Within r²SCAN+rVV10, a MgO(100) [Fm-3m]/GaN(100) [F-43m] stack is found to have an ideal work of separation of 1.33 J m-2, a minimum interfacial distance of 1.91 Å and a dipole potential step across the interface of -1.23 eV.
a MgI2(0001) [P-3m1]/Sc2O2S(0001) [P6_3/mmc] stack was studied in r²SCAN+rVV10, where its ideal work of separation equals 0.236 J m-2, its minimum interfacial distance equals 3.36 Å and its dipole potential step across the interface equals -0.206 eV.
Within r²SCAN+rVV10, the PdTeSe bilayer is found to have a perpendicular interlayer spring constant per unit area (k_⊥) of 144 GPa/nm, a tangential interface stiffness (K_t) of 49.7 GPa/nm and a vertical gap between the layers' outermost atomic centres of 2.39 Å.
Within r²SCAN+rVV10, Fm-3m NaCl(110) on R-3 CaPtF6(01-12) is found to have an ideal work of separation of 0.677 J m-2, a minimum interfacial distance of 2.10 Å and a dipole potential step across the interface of -0.863 eV.
Within r2SCAN, a-Zr0.6Ca0.4O0.97N0.42 on a 4H-SiC substrate (remark: a learned potential made the glass) is found to have a dielectric layer mass density of 4.33 g/cm^3 and a relative permittivity of the insulating film at optical frequencies of 4.60.
Within r²SCAN+rVV10, I41/a CaWO4(001) on R-3m KPrO2(10-14) is found to have an ideal work of separation of 0.759 J m-2, a minimum interfacial distance of 2.24 Å and a dipole potential step across the interface of 1.55 eV.
Within r²SCAN+rVV10 with HSE06 band edges, I4/m CsAgO(100) on R-3 Y6WO12(01-12) is found to have a valence band step from Y6WO12 to CsAgO of 0.605 eV and a conduction band step from Y6WO12 to CsAgO of -1.08 eV.
Within r²SCAN+rVV10 with HSE06 band edges, TaS2(0001) [P6_3/mmc] on a SrCaGe(100) [Pnma] substrate (remark: this method failed a lab check: a barrier's change between two metals on one substrate) is found to have a Schottky barrier Φ_n of 0.566 eV and a Schottky barrier Φ_p of 0.290 eV.
Within r²SCAN+rVV10, a BiVO4(010) [C2/c]/Lu2O3(100) [Ia-3] stack is found to have an ideal work of separation of 1.49 J m-2, a minimum interfacial distance of 2.07 Å and a dipole potential step across the interface of -0.00835 eV.
P3221 SiO2(10-10) on F-43m BN(110) was studied in r²SCAN+rVV10 with HSE06 band edges, where its valence band step from BN to SiO2 equals -2.16 eV and its conduction band step from BN to SiO2 equals -0.0836 eV.
Within HSE06+SOC, the In0.1875Ga0.8125As0.5625P0.4375/InAlP (In content 50%) heterojunction, (001) orientation, at the in-plane lattice constant of GaAs is found to have a conduction band step from In0.1875Ga0.8125As0.5625P0.4375 to In0.5Al0.5P of 0.0857 eV, a valence band step from In0.5Al0.5P to In0.1875Ga0.8125As0.5625P0.4375 of 0.591 eV, a computed bandgap of In0.1875Ga0.8125As0.5625P0.4375 of 1.52 eV and a computed bandgap of In0.5Al0.5P of 2.20 eV.
the Na2Te(110) [Fm-3m]/YN(100) [Fm-3m] heterointerface was studied in r²SCAN+rVV10 with HSE06 band edges, where its valence band step from YN to Na2Te equals -0.632 eV and its conduction band step from YN to Na2Te equals 1.02 eV.
Within r²SCAN+rVV10, a CdS(100) [F-43m]/RuSe2(100) [Pa-3] stack is found to have an ideal work of separation of 1.00 J m-2, a minimum interfacial distance of 2.58 Å and a dipole potential step across the interface of -0.476 eV.
Li4TeO5 (#87) was studied in r2SCAN, where its mean atomic volume equals 9 Å3/atom. When Li4TeO5 (P-1) is measured, the volume is 9.12 Å³/atom (diffraction).
Within an optimally tuned hybrid (PBE-based, with a spin-orbit correction), Ca2PbTiO6 (P21/c) is found to have a computed E_g^dir − E_g (optimally tuned hybrid) of 0.24 eV.
GeSi7N16 (#148) was studied in r2SCAN, where its rigidity modulus equals 352 GPa and its tensile modulus equals 786 GPa.
Ti5Si4(001) [P4_12_12] on a SrS(100) [Fm-3m] substrate was studied in r²SCAN+rVV10 with HSE06 band edges (remark: this method failed a lab check: a barrier's change between two metals on one substrate), where its Schottky barrier Φ_n equals 0.423 eV and its Schottky barrier Φ_p equals 2.99 eV.
Within r²SCANh, CsK3SnGe8 (#107) is found to have a magnetic moment of 0.0 μB/atom.
Within G0W0 with spin-orbit coupling, Ca2BiScO6 (#14) is found to have a computed E_g of 4.3 eV.
Within r2SCAN, W4Cr (#139) is found to have a heat of formation of 0.1 eV/atom.
Within r²SCAN+rVV10, a MgF2(110) [P4_2/mnm]/CdS(11-20) [P6_3mc] stack, fit 2 is found to have an ideal work of separation of 0.333 J m-2, a minimum interfacial distance of 2.33 Å and a dipole potential step across the interface of 0.482 eV.
the SrF2(111) [Fm-3m]/CsF(100) [Fm-3m] heterointerface was studied in r²SCAN+rVV10 with HSE06 band edges, where its valence band step from CsF to SrF2 equals -0.986 eV and its conduction band step from CsF to SrF2 equals 0.739 eV.
an Y2C(0001) [R-3m]/SrHg(111) [Pm-3m] stack was studied in r²SCAN+rVV10, where its ideal work of separation equals 1.49 J m-2, its minimum interfacial distance equals 3.05 Å and its work function difference (Y2C minus SrHg) equals 0.993 eV.
R-3c GaF3(01-12) on P63mc ZnO(10-10) was studied in r²SCAN+rVV10, where its ideal work of separation equals 0.989 J m-2, its minimum interfacial distance equals 1.94 Å and its dipole potential step across the interface equals 1.85 eV.
Within r²SCAN+rVV10, a SrF2(110) [Fm-3m]/Ge(110) [Fd-3m] stack, fit 2 is found to have an ideal work of separation of 0.517 J m-2, a minimum interfacial distance of 2.05 Å and a dipole potential step across the interface of -2.99 eV.
Within r²SCAN+rVV10, the Cr(110)–LaAlO3(11−20) interface (remark: this method failed a lab check: a work of adhesion's change between two substrates) is found to have an ideal work of separation of 1.89 J m-2, an effective work of adhesion min(W_sep, 2γ_metal) of 1.89 J m-2 and a Young's contact angle of 113 degrees.
the HfSi/Si(100) metal-semiconductor junction was studied in r2SCAN, where its interfacial energy per unit area (γ_int) equals 1.82 J m-2.
a TiW(110) [Fd-3m] [bcc (110)]/GaN(110) [F-43m] stack was studied in r²SCAN+rVV10, where its minimum interfacial distance equals 2.17 Å and its dipole potential step across the interface equals 0.636 eV.
a Ba3SnO(110) [Pm-3m]/La(110) [Fm-3m] stack, fit 4 was studied in r²SCAN+rVV10, where its ideal work of separation equals 0.846 J m-2, its minimum interfacial distance equals 3.50 Å and its work function difference (Ba3SnO minus La) equals -0.932 eV.
Within r²SCAN+rVV10 with HSE06 band edges, the SnS2(0001) [P-3m1]/Al2TiO5(010) [Cmcm] heterointerface is found to have a valence band step from Al2TiO5 to SnS2 of 1.59 eV and a conduction band step from Al2TiO5 to SnS2 of -0.849 eV.
Within r²SCAN+rVV10, Cc Cu2SnS3(010) on Fm-3m GeTe(110) is found to have an ideal work of separation of 0.606 J m-2, a minimum interfacial distance of 2.36 Å and a dipole potential step across the interface of 0.187 eV.
Within r²SCAN+rVV10 with HSE06 band edges, the Rh(001)–CaO(001) interface is found to have a Schottky barrier Φ_n of 2.72 eV.